Computed values

r2SCAN+rVV10 predicts that zircon-type scandium orthoarsenate has a magnetic moment per atom of 0.00 Bohr magnetons per atom.
r2SCAN, with HSE06's ε∞ gives VZr11O24 (space group P1) a highest piezoelectric coupling k² for thickness-longitudinal vibration of 0.3 %, a piezoelectric voltage coefficient g33 along the direction of its maximum of 13.0 mV m/N, a maximum energy harvesting figure of merit e31,f²/ε of 0.8 GPa and a highest piezoelectric coupling k² for thickness-shear vibration of 0.6 %.
When FeAl (ordered body centered cubic, Pm-3m) is measured, the Young's modulus is 260.4 GPa. DFT (r2SCAN) gives iron monoaluminide (space group P4/mmm) a shear modulus μ of 58 GPa and a Young's modulus of 148 GPa.
Measurements on V3As (Pm-3n) find a superconducting temperature of 0.2 K (A15 (Cr3Si type)). isotropic Eliashberg theory in r2SCAN gives A15 V3As (space group Pm-3n) a superconducting critical temperature Tc (isotropic Migdal–Eliashberg, r2SCAN) of 0.6 K.
G0W0 from r2SCAN gives RhBiTe (space group P213) a hole complexity factor (G0W0) of 6.2, a hole mass mh at the G_0W_0 level (min. over directions) of 0.41 m₀, a maximum directional hole effective mass (G₀W₀) of 0.41 m₀, an assured G₀W₀ valence-band complexity factor of 6.2 and an assured G0W0 hole DOS effective mass of 1.39 m₀.
r2SCAN+U predicts that V4Ni2O9 (space group Cc) (remark: the magnetic order is undecided) has a magnetic moment per atom of 0.13 Bohr magnetons per atom.
r2SCAN+rVV10 gives Mg4TeSe3 (space group R3m) a lattice thermal conductivity along the a axis at 300 K from the Boltzmann transport equation with r2SCAN of 13.09 W m⁻¹ K⁻¹, a phonon thermal conductivity along b at 300 K from r²SCAN Boltzmann transport calculations of 13.09 W m⁻¹ K⁻¹, a lattice thermal conductivity κL in the c direction at 300 K from the phonon BTE with the r2SCAN functional of 8.29 W m⁻¹ K⁻¹, a thermal-conductivity-weighted median phonon mean free path at 300 K from r2SCAN BTE calculations of 63.4 nm, a r2SCAN-BTE orientationally averaged lattice thermal conductivity at 300 K in the isotopically pure limit of 12.31 W m⁻¹ K⁻¹ and a four-phonon scattering fraction for heat-carrying modes at 300 K from the Boltzmann transport equation with r2SCAN of 17.7 %.
When K2Mn3H4P4O12 (R-3m) is measured, the volume is 12.15 Å³/atom (293 K, diffraction). r2SCAN+U gives K2Mn3H4P4O12 (space group R-3m) an average volume per atom of 12.1 A^3/atom.
r2SCAN+rVV10 predicts that a (11-20)-oriented surface of RuTa8 (space group R-3) has a surface energy γ of 3.27 J/m².
hybrid DFT (HSE06) predicts that CuLaBaTe3 (space group Pnma) has a calculated Eg^dir of 1.37 eV.
anisotropic Eliashberg theory in r2SCAN gives Sc2MgSi2 (space group P4/mbm) a superconducting transition temperature from anisotropic Eliashberg theory in r2SCAN, including any correction for spin-orbit coupling of 0.0 K.
DFT (r2SCAN) predicts that Ta2YN4 (space group Cmcm) has an enthalpy of formation of -1.57 eV atom⁻¹.
r2SCAN+rVV10 predicts that TaLiTeO6 (space group R3) has an average volume per atom of 11.2 A^3/atom.
DFT (r2SCAN) predicts that AlNb8C4 (space group C2/m) has an electrical resistivity at 300 K of 82.0 μΩ·cm.
Boltzmann equation in r2SCAN gives Cu2GaTe3 (space group Cc) a mean phonon Γ/ω at 300 K (r2SCAN BTE) of 0.99 %.
DD-r2SCANH gives BeSiP2 (space group I-42d) a calculated Eg of 2.01 eV.
DD-r2SCANH with spin-orbit coupling gives Y2Te3 (space group Fddd) a calculated Eg of 1.24 eV.
AMSET without the carriers' screening of phonons (r2SCAN's bands fitted to HSE06's, with spin-orbit coupling) predicts that Ba4PdO6 (space group R-3c) has an AMSET-calculated hole mobility μh at 900 K of 1 cm2/V·s, a maximum p-type power factor at 900 K from AMSET of 1.3 μW/(cm K²), a Seebeck coefficient calculated with AMSET at 900 K and a hole concentration of 10¹⁹ cm⁻³ of 487 μV K⁻¹, a figure of merit zT at 900 K and optimal hole doping, using an assumed value of κl of 0.11, an AMSET-calculated p-type mobility at 900 K along the axis with the second-highest mobility of 1 cm2/V·s and a hole POP scattering rate at 900 K (undoped crystal) of 1062.0 per ps.
r2SCAN+U with the gap of HSE06, with independent particles gives Ba2PrV3O11 (space group P21/c) an Im(ñ) of the film at 365 nm of 0.00 and a 365 nm refractive index (RI) of the film of 2.09.
DFT (r2SCAN) predicts that Hf2TaGe2 (space group P4/mbm) has an enthalpy of formation of -0.70 eV atom⁻¹.
hybrid DFT (HSE06) predicts that ordered Y2Te0.5S2.5 (space group C2/m) has a calculated Eg^dir of 1.11 eV.
Boltzmann equation in r2SCAN+rVV10, with Li's mass set to 107.9 gives chalcopyrite lithium aluminum ditelluride (temperature: 300, mass of: Li, mass: 107.9) a directionally averaged κL at 300 K from the r2SCAN phonon BTE with one element's mass altered of 2.78 W m⁻¹ K⁻¹, a largest eigenvalue of κ_lat (r2SCAN, phonon BTE, T = 300 K, one element's mass altered) of 3.03 W m⁻¹ K⁻¹, a smallest principal component of the lattice thermal conductivity tensor at 300 K from the Boltzmann transport equation with r²SCAN and a modified mass for one element of 2.65 W m⁻¹ K⁻¹, a κ_lat anisotropy ratio (max/min) at 300 K from the r2SCAN phonon BTE with mass substitution on a single element of 1.14, a mean phonon thermal conductivity of the isotopically pure crystal at 300 K from the Boltzmann transport equation in r2SCAN, with the mass of one element altered of 2.83 W m⁻¹ K⁻¹ and a r²SCAN BTE mode-averaged phonon linewidth normalized by frequency at 300 K with mass substitution on one element of 1.47 %.
r2SCAN+rVV10 predicts that Bi2PrO4Br (space group P4/mmm) has a shear modulus μ of 40 GPa and a Young's modulus of 102 GPa.
r2SCANh gives ordered Mg0.25Zn0.75Te (space group I-42m) an average volume per atom of 29.8 A^3/atom.